Calculated properties

| crystal | symmetry | system | method | volume per atom [Å^3/atom] | expt. |
|---|---|---|---|---|---|
| Hf5Si | R32, rhombohedral | - | r²SCAN | 20.6 | - |
| ZnAl4P4S | R3m | - | vdW-DF2 | 21.6 | - |
| rock-salt zirconium mononitride | Fm-3m, cubic | +1.5% biaxial strain in the (111) plane | r²SCAN | 12.3 | unstrained ZrN (Fm-3m): volume 11.99 Å³/atom (diffraction) |
| Al2B2NP3 | C2, monoclinic | - | r²SCAN | 13.3 | - |
| Li3S4Ta | P-43m, cubic | - | r²SCAN | 27.8 | - |
| AlNbO6Pb2 | Fm-3m, cubic | - | LDA | 11.6 | - |
| IrNaS2 | R3m, rhombohedral | - | PBEsol | 17.9 | - |
| Ca3Hf2O9Pb | P-3m1, trigonal | - | HSE06 | 13.9 | - |